According to isotropic Eliashberg theory in PBEsol, CoCaGe2 (Cmcm) has a superconducting transition temperature from isotropic Eliashberg theory of 2.5 K.
According to isotropic Eliashberg theory in PBEsol, AlB2-type calcium diboride has a superconducting transition temperature from isotropic Eliashberg theory of 17.0 K.
At the isotropic Eliashberg theory in r²SCAN level, Ag5Ge (R32) shows a superconducting transition temperature from isotropic Eliashberg theory of 1.2 K.
According to isotropic Eliashberg theory in PBEsol, AuTaTi2 (P4/mmm) has a superconducting transition temperature from isotropic Eliashberg theory of 1.6 K.
According to isotropic Eliashberg theory in PBEsol, ThSiI (P-3m1) has a superconducting transition temperature from isotropic Eliashberg theory of 0.0 K.
According to isotropic Eliashberg theory in PBEsol, BiIn2AgBa (I4mm) has a superconducting transition temperature from isotropic Eliashberg theory of 0.9 K.
According to isotropic Eliashberg theory in PBEsol, InGe7 (P-43m) has a superconducting transition temperature from isotropic Eliashberg theory of 1.6 K.
According to isotropic Eliashberg theory in PBEsol, Pb2InTe3 (P-3m1) has a superconducting transition temperature from isotropic Eliashberg theory of 4.5 K.
According to isotropic Eliashberg theory in PBEsol, B1 zirconium(III) nitride has a superconducting transition temperature from isotropic Eliashberg theory of 8.4 K. Measurements on it find a superconducting temperature of 10 K.
At the isotropic Eliashberg theory in PBEsol level, BiRhMg (F-43m) shows a superconducting transition temperature from isotropic Eliashberg theory of 0.9 K.
According to isotropic Eliashberg theory in PBEsol, ZnRuLu2 (P4/mmm) has a superconducting transition temperature from isotropic Eliashberg theory of 0.1 K.
According to isotropic Eliashberg theory in r²SCAN, OsRhAs2 (P21/m) has a superconducting transition temperature from isotropic Eliashberg theory of 2.4 K.
At the isotropic Eliashberg theory in PBEsol level, YAgSb2 (P4/nmm) shows a superconducting transition temperature from isotropic Eliashberg theory of 0.0 K.
According to isotropic Eliashberg theory in PBEsol, TiCu2Zn (Fm-3m) has a superconducting transition temperature from isotropic Eliashberg theory of 0.0 K.
According to isotropic Eliashberg theory in PBEsol, RuPdBe2 (Fm-3m) has a superconducting transition temperature from isotropic Eliashberg theory of 0.2 K.
At the isotropic Eliashberg theory in PBEsol level, RhNb (P4/mmm) shows a superconducting transition temperature from isotropic Eliashberg theory of 5.3 K. Experimentally, RhNb (P4/mmm) has a superconducting temperature of 3.76 K (L1_0).
According to isotropic Eliashberg theory in r²SCAN, Nb12Ge3Sb (Fm-3) has a superconducting transition temperature from isotropic Eliashberg theory of 23.2 K.
According to isotropic Eliashberg theory in PBEsol, LuLa3 (I4/mmm) has a superconducting transition temperature from isotropic Eliashberg theory of 7.8 K.
At the isotropic Eliashberg theory in PBEsol level, low-temperature Ir2LaSi2 shows a superconducting transition temperature from isotropic Eliashberg theory of 0.1 K. In experiments on Ir2LaSi2 (P4/nmm), the superconducting temperature is 1.24 K (by heat capacity, on a polycrystal).
At the isotropic Eliashberg theory in PBEsol level, PtBa2 (R-3m) shows a superconducting transition temperature from isotropic Eliashberg theory of 0.0 K.
At the isotropic Eliashberg theory in r²SCAN level, Sc4TbS5 (R-3m) shows a superconducting transition temperature from isotropic Eliashberg theory of 7.6 K.
At the isotropic Eliashberg theory in PBEsol level, ScPdCu4 (F-43m) shows a superconducting transition temperature from isotropic Eliashberg theory of 0.0 K.
According to isotropic Eliashberg theory in PBEsol, Re4V3Si (R-3m) has a superconducting transition temperature from isotropic Eliashberg theory of 1.4 K.
At the isotropic Eliashberg theory in PBEsol level, GaZrRh2 (I4/mmm) shows a superconducting transition temperature from isotropic Eliashberg theory of 0.0 K.
At the isotropic Eliashberg theory in PBEsol level, Zr4CN3 (Pm-3m) shows a superconducting transition temperature from isotropic Eliashberg theory of 3.7 K.
According to isotropic Eliashberg theory in PBEsol, ThYLa6 (Fm-3m) has a superconducting transition temperature from isotropic Eliashberg theory of 10.6 K.
At the isotropic Eliashberg theory in PBEsol level, Ca2Ge2Bi (P4/mbm) shows a superconducting transition temperature from isotropic Eliashberg theory of 0.0 K.
According to isotropic Eliashberg theory in r²SCAN, YCH (C2/m) has a superconducting transition temperature from isotropic Eliashberg theory of 1.6 K.
According to isotropic Eliashberg theory in PBEsol, AuLa (Cmcm) has a superconducting transition temperature from isotropic Eliashberg theory of 0.0 K.
At the isotropic Eliashberg theory in r²SCAN level, Mg9AgSi5 (I-4) shows a superconducting transition temperature from isotropic Eliashberg theory of 0.0 K.
According to isotropic Eliashberg theory in PBEsol, CaSiH (R-3m) has a superconducting transition temperature from isotropic Eliashberg theory of 0.0 K.
At the isotropic Eliashberg theory in PBEsol level, LuSbTe (P4/nmm) shows a superconducting transition temperature from isotropic Eliashberg theory of 0.0 K.